Simulation summary

Q: What does r2SCAN give for V substituting for Hf (next to 6 S) in a sheet of Hf2SnS5Se (1 in 6)?
A: The ionization potential is 6.4 eV.

Task: estimate the PET-MAD-S 1.6 (machine-learned potential) result for a neutral Sr-site vacancy (VSr) in Pd$_4$Ca$_3$Sr (P4/mmm, No. 123) (32 atoms per supercell, pure elements as reference).
Answer: formation energy 2.5 eV

Q: What does LDA give for a substitutional Zn impurity at the Ge site (Zn$_\text{Ge}$) in V$_6$GeSb (Pm$\bar{3}$, No. 200) (site fraction 1/4)?
A: The density of states within about 0.4 eV of the Fermi level is 1.276 states/eV per atom.

Task: estimate the PBEsol+DMFT result for ZnAgCr$_4$Se$_8$ (I$\bar{4}$m2, No. 119).
Answer: largest lasting moment of a d shell in the paramagnet 3.282 μB and largest instantaneous moment of a d shell 3.497 μB

Task: estimate the HSE06 result for the rutile vanadium(IV) oxide(110) surface (9.6 Å thick film).
Answer: net magnetic moment 0.3 μB per atom

Q: What does PBEsol give for Mg13Co (C2/m)?
A: The density of states within about 0.4 eV of the Fermi level is 0.417 states/eV per atom.

Q: What does SG4 give for the MoNb$_{10}$(001) surface (C2/m, No. 12) (18.5 Å thick film) (remark: doubtful: it includes the strain energy of another functional's geometry)?
A: The surface energy is 2.7 J/m².

Q: What does rVV10 give for Ta3WS6Te2 (P1)?
A: The lattice constant a is 3.365 Å, the lattice constant b is 5.899 Å and the lattice constant c is 13.59 Å.

Task: estimate the HSE06 result for a substitutional Ti impurity at the W site (TiW) in WTa$_3$ (P4/mmm, No. 123) (site fraction 1/8).
Answer: substitution energy 0.2 eV

Task: estimate the PBEsol result for Cd$_4$Ni$_{16}$LuY$_3$ (P$\bar{4}$3m, No. 215).
Answer: volume 14 Å³ per atom

Q: What does MS1 give for Ta$_2$CN (P$\bar{6}$m2, No. 187) (remark: doubtful: it includes the strain energy of another functional's geometry)?
A: The formation energy is -0.6 eV per atom.

Task: estimate the PBEsol result for Cr substituting for V (site 2 of 3) in V5Pd (C2/m) (1 in 20).
Answer: substitution energy 0.3 eV

Q: What does PBEsol give for the titanium(II) selenide(11$\bar{2}$0) surface (P$\bar{6}$m2, No. 187) (10.1 Å thick film)?
A: The density of states within about 0.2 eV of the Fermi level is 0.730 states/eV per atom.

Q: What does r2SCAN give for a substitutional Y impurity at the Ca site (YCa) in davemaoite (monocalcium silicate) (Pm$\bar{3}$m, No. 221) (dopant: Y, 25%) (remark: doubtful: the cell's symmetry or starting geometry may have kept it from a lower structure)?
A: The computed widest gap near the Fermi level is 4.614 eV.

Q: What does LDA give for CuInS2 (Pna21) (remark: doubtful: the gap is so narrow that the bands may be inverted)?
A: The mean electron effective mass is 0.06 electron masses.
Experiment gives CuInS2 (I-42d) an electron mass of 0.16 m_e.

Task: estimate the PBEsol result for CdHg$_4$Se$_4$Te (Imm2, No. 44).
Answer: volume 30 Å³ per atom

Task: estimate the rMS-RPBEl result for the Y$_3$PSe$_2$(10$\bar{1}$0) surface (P$\bar{3}$m1, No. 164) (13.8 Å thick film).
Answer: work function 3.2 eV

Task: estimate the PBEsol result for Sr3SnGe2F18 (Immm).
Answer: mean electron effective mass 0.85 electron masses

Q: What does r2SCAN give for a (100)-cut slab of Co$_5$Ta$_4$ (approx. thickness: 12 Å, orientation: {110} (parent cubic basis), substitution: Rh for outermost Co)?
A: The work function is 4.2 eV.

Task: estimate the vdW-DF3-opt2 result for a neutral Sc-site vacancy (VSc) (next to 2 O, 1 P and 3 S) in Sc$_6$P$_2$S$_3$O (P$\bar{1}$, No. 2) (36-atom simulation cell).
Answer: density of states within about 0.4 eV of the Fermi level 0.369 states/eV per atom

Q: What does PBEsol give for AgTa$_8$ (C2/m, No. 12)?
A: The volume is 18 Å³ per atom.

Q: What does PBEsol+D3 give for a substitutional S impurity at the Te site (STe) in wurtzite cadmium(II) telluride (site fraction 1/18)?
A: The computed widest gap near the Fermi level is 0.575 eV and the computed gap between filled and empty levels is 0.575 eV.
In the lab, CdTe (P63mc) shows a band gap of 1.47 eV (film, UV-Vis absorption).

Task: estimate the WC result for Al$_2$Cu$_3$Ni$_3$ (P3m1, No. 156).
Answer: density of states within about 0.4 eV of the Fermi level 0.793 states/eV per atom, spin polarisation near the Fermi level -34.02 % and largest spin moment on one atom 0.613 μB

Task: estimate the PET-OMat-S (machine-learned potential) result for SnGe$_3$S$_2$Se$_2$ (R3m, No. 160).
Answer: elastic constant C44 26.86 GPa, Poisson's ratio (Hill average) 0.261, longitudinal speed of sound in a polycrystal 3.497 km/s, transverse speed of sound in a polycrystal 1.988 km/s and elastic Debye temperature 229.2 K